First-principles data

When Ba$_2$OTe [P4/nmm] is calculated with DFT (r2SCAN) (remark: without LO-TO splitting), the maximum zone-center phonon frequency (no LO-TO splitting) is 372 1/cm.

When Ni2As [Fm-3m] is calculated with MACE-MPA-0 (machine-learned potential) (remark: without LO-TO splitting), the maximum zone-center phonon frequency (no LO-TO splitting) is 241 1/cm.

When LaNbO$_8$Si$_2$ [I$\bar{4}$] is calculated with DFT (PBEsol) (remark: without LO-TO splitting), the maximum zone-center phonon frequency (no LO-TO splitting) is 829 1/cm.

We ran hybrid DFT (HSE06) on ordered Ga$_{0.4}$Al$_{0.6}$P$_{0.4}$Sb$_{0.6}$ [R3m] (at 1.5 GPa) (remark: without LO-TO splitting) and found that its maximum zone-center phonon frequency (no LO-TO splitting) is 397 1/cm.

When ordered Sr$_{0.5}$Ba$_{0.5}$TiN$_2$ [P4mm] is calculated with PET-OMat-S (machine-learned potential) (remark: without LO-TO splitting), the maximum zone-center phonon frequency (no LO-TO splitting) is 784 1/cm.

When ordered Mg$_{0.5}$Hg$_{0.5}$Se$_{0.75}$Te$_{0.25}$ [P3m1] is calculated with SevenNet-l3i5 (machine-learned potential) (remark: without LO-TO splitting), the maximum zone-center phonon frequency (no LO-TO splitting) is 276 1/cm.

We ran DFT (r2SCAN) on Br$_4$MnRb$_2$ [I4/mmm] (remark: not the ground state; without LO-TO splitting) and found that its maximum zone-center phonon frequency (no LO-TO splitting) is 162 1/cm.

When GaInTe$_3$ [Cmc2$_1$] is calculated with rVV10 (remark: without LO-TO splitting), the maximum zone-center phonon frequency (no LO-TO splitting) is 209 1/cm.

When ZrNbN2 [P4/mmm] (+1.12% shear strain between [110] and [001]) is calculated with SevenNet-0 (machine-learned potential) (remark: without LO-TO splitting), the maximum zone-center phonon frequency (no LO-TO splitting) is 369 1/cm.

When CoSiTi [P$\bar{6}$2m] (+2.4% uniaxial strain along [11-20], other dimensions held) is calculated with DFT (PBEsol) (remark: without LO-TO splitting), the maximum zone-center phonon frequency (no LO-TO splitting) is 437 1/cm.

When InGaAlN3 [Cm] is calculated with DFT (r2SCAN) (remark: without LO-TO splitting), the maximum zone-center phonon frequency (no LO-TO splitting) is 706 1/cm.

When CdSSeSn [R$\bar{3}$m] is calculated with DFT (PBEsol) (remark: without LO-TO splitting), the maximum zone-center phonon frequency (no LO-TO splitting) is 228 1/cm.

When O$_5$SSc$_2$Sr$_3$ [P4/mmm] (+2.25% biaxial strain in the (001) plane, other dimensions held) is calculated with DFT (PBEsol) (remark: without LO-TO splitting), the maximum zone-center phonon frequency (no LO-TO splitting) is 724 1/cm.

When Ag$_3$Cu [I4/mmm] is calculated with DFT (LDA) (remark: without LO-TO splitting), the maximum zone-center phonon frequency (no LO-TO splitting) is 225 1/cm.

We ran DFT (r2SCAN) on NiV$_5$ [P2/m] (remark: without LO-TO splitting) and found that its maximum zone-center phonon frequency (no LO-TO splitting) is 306 1/cm.

We ran DFT (r2SCAN) on Cd3ZnSe4 [R3m] (at 3 GPa) (remark: without LO-TO splitting) and found that its maximum zone-center phonon frequency (no LO-TO splitting) is 237 1/cm.

We ran DFT (PBEsol) on NbSiTi [P$\bar{6}$2m] (remark: without LO-TO splitting) and found that its maximum zone-center phonon frequency (no LO-TO splitting) is 488 1/cm.

When ordered BaZr$_{0.5}$Hf$_{0.5}$O$_3$ [P4/mmm] is calculated with DFT (PBEsol) (remark: without LO-TO splitting), the maximum zone-center phonon frequency (no LO-TO splitting) is 734 1/cm.

We ran Stillinger-Weber (force field) on Cd3ZnTe4 [R3m] (remark: without LO-TO splitting) and found that its maximum zone-center phonon frequency (no LO-TO splitting) is 261 1/cm.

We ran PET-MAD-S 1.6 (machine-learned potential) on Hg$_3$SSe$_2$ [P3m1] (-2.4% uniaxial strain along [11-20]) (remark: without LO-TO splitting) and found that its maximum zone-center phonon frequency (no LO-TO splitting) is 263 1/cm.

We ran DFT (r2SCAN) on Ni$_2$Si$_2$Ta [I4/mmm] (remark: without LO-TO splitting) and found that its maximum zone-center phonon frequency (no LO-TO splitting) is 564 1/cm.

We ran optPBE-vdW on NiPt$_2$Ti [P4/mmm] (remark: without LO-TO splitting) and found that its maximum zone-center phonon frequency (no LO-TO splitting) is 206 1/cm.

When AgCuGePbS$_3$Se [P1] is calculated with DFT (PBEsol) (remark: without LO-TO splitting), the maximum zone-center phonon frequency (no LO-TO splitting) is 377 1/cm.

Experiment gives La2MgO6Ti (P21/c) a highest zone-centre phonon of 722.2 cm⁻¹ (powder, Raman). When La$_2$MgO$_6$Ti [R$\bar{3}$] is calculated with r2SCAN+D3(BJ) (remark: without LO-TO splitting), the maximum zone-center phonon frequency (no LO-TO splitting) is 740 1/cm.